Computed values

* NaCl-type InTe, +1.5% shear strain between [001] and [110]: DFT-r2SCAN mean nearest-neighbour distance 3.114 Å, shortest Te–neighbor distance in the first coordination shell 3.114 Å, distance from tellurium to the furthest atom in its first coordination sphere 3.114 Å
* Ca4CdTe5 in I4/mmm: r2SCAN+rVV10 volume per atom 31.1 A^3/atom
* Nb-Rh-Cd compound NbRh3Cd2 in P4/mmm: DFT-HSE06 Voigt–Reuss–Hill shear modulus 65.52 GPa, Hill Young's modulus EH 173.8 GPa, elastic stiffness coefficient c11 251.7 GPa, elastic stiffness coefficient c12 165.1 GPa, elastic stiffness coefficient c13 123.4 GPa, elastic stiffness coefficient c33 200.8 GPa
* indium gallium aluminum phosphide (InGa4AlP6) in P3m1: DFT-r2SCAN (remark: without LO-TO splitting) top zone-centre optical mode 462 cm⁻¹
* TiMo3C2N2 in P-3m1: mBEEF D(E) averaged from about 0.2 eV below to about 0.2 eV above EF 0.421 states/eV per atom
* lithium zinc antimonide (LiZnSb) in F-43m: DFT-r2SCAN ρ 5.046 g/cm³, mean nearest-neighbour distance 2.748 Å, cell length a 6.345 Å, average of the 8 shortest interatomic distances from the Sb site 2.748 Å; vs experiment: a = 6.23 Å (powder); LiZnSb (GaGeLi type, P63mc): density = 5.222 g/cm³
* Pb2Ge3SeTe4 in Imm2: SOGGA (remark: doubtful: it relaxed to a cell whose proportions differ from the given one's by over 8%) volume per atom 27.4 A^3/atom
* ordered Mg0.5Zn0.5O in Pmmn: HSE06+BSE RI at 589 nm (incl. excitons) 1.980
* Ba2HFCl2 in P-4m2, on the lattice of Sr2HFCl2: DFT-HSE06 calculated bandgap 4.74 eV
* GaAlBP3 in P3m1, +1.5% biaxial strain in the (0001) plane: MACE-MPA-0 (machine-learned potential) ΔE vs. the undeformed cell 4.237 meV per atom, mean in-plane stress (negative in compression) 2.502 GPa
* barium zinc oxide (Ba3ZnO) in Pm-3m, on the lattice of Ca3ZnO: DFT-r2SCAN minimum optical phonon frequency ω_min at the Γ point (imaginary modes negative) -98.91 cm⁻¹
* Pb5S2Se2Te in R3m: DFT-r2SCAN volume per atom 29.3 A^3/atom
* Fe3Si in Fm-3m, -0.8% uniaxial strain along [001]: DFT-r2SCAN ρ 7.302 g/cm³, mean nearest-neighbour distance 2.436 Å, shortest Si–neighbor distance in the first coordination shell 2.436 Å, distance from silicon to the furthest atom in its first coordination sphere 2.436 Å, average lateral strain 0.387 %; vs experiment: unstrained Fe3Si (D0_3, Fm-3m): density = 7.25 g/cm³ (from lattice parameters)
* Au-Li-Cu compound AuLiCu2 in P4/mmm: DFT (LDA) volume per atom 12.3 A^3/atom
* Ba2NCl in R-3m: PBE0@PBE calculated bandgap 2.70 eV
* Nb-Pd compound Nb3Pd in Pm-3n, on the lattice of V3Pd: DFT-PBEsol minimum optical phonon frequency ω_min at the Γ point (imaginary modes negative) 102.4 cm⁻¹
* Sr3Ti2SnO9 in P-3m1, -2.4% uniaxial strain along [11-20]: evGW@r2SCAN calculated min. direct gap 5.576 eV
* Ba2NaAuO4 in P4/mmm: CAM-B3LYP volume per atom 16.9 A^3/atom
* La-Ir-Rh compound LaIrRh in Imma: BLYP (remark: doubtful: it includes the strain energy of another functional's geometry) formation energy from the elements -0.74 eV/atom
* ordered Zn0.4Hg0.6Te in I-4m2: DFT-r2SCAN (remark: doubtful: the gap is so narrow that the bands may be inverted) average electron effective mass 0.03 m0
* Mg2ZnCdPt2O8 in Imm2, +0.5% uniaxial strain along [010]: DFT-PBEsol minimum optical phonon frequency ω_min at the Γ point (imaginary modes negative) 107.6 cm⁻¹
* SnS in Pnma, +2.4% uniaxial strain along [001]: optB86b-vdW ΔE vs. the undeformed cell 0.930 meV per atom, axial stress under uniaxial loading (tensile positive) 0.521 GPa
* zinc indium tin arsenide (ZnIn2SnAs4) in I-42m: vdW-DF3-opt1 formation energy from the elements -0.20 eV/atom
* δ-Pd2Al3 in P-3m1, at 3 GPa: DFT (LDA) minimum optical phonon frequency ω_min at the Γ point (imaginary modes negative) 156.2 cm⁻¹
* NaHgSbS4 in I-4: DFT-PBEsol (remark: without LO-TO splitting) top zone-centre optical mode 366 cm⁻¹
* Mg-Sc-Cu compound MgScCu2 in P63/mmc, on the lattice of MgLaCu2: SG4 calculated bandgap 0.00 eV
* Ca-Pt-Sn compound Ca2Pt2Sn in Immm: DFT-HSE06 calculated bandgap 0.00 eV
* 1T-HfSe2 in P-3m1: mBEEF calculated bandgap 0.87 eV; vs experiment: band gap = 1.1 eV
* tantalum tungsten carbide (TaW2C2) in Immm: DFT-r2SCAN volume per atom 12.0 A^3/atom
* copper hafnium phosphide (Cu2HfP2) in P-3m1: PET-OMAD-S (machine-learned potential) (remark: without LO-TO splitting) top zone-centre optical mode 369 cm⁻¹
* ordered Ba0.5Ca0.5As in P-6m2: PET-OMat-S+D3(BJ) (machine-learned potential) bulk modulus B 40 GPa
* Ti2CoIr2CuGa2 in P-4m2: PBEsol+DMFT largest screened d-shell local moment in the paramagnetic phase 0.816 μB, largest instantaneous d-electron local moment 1.557 μB, mass enhancement factor 1.842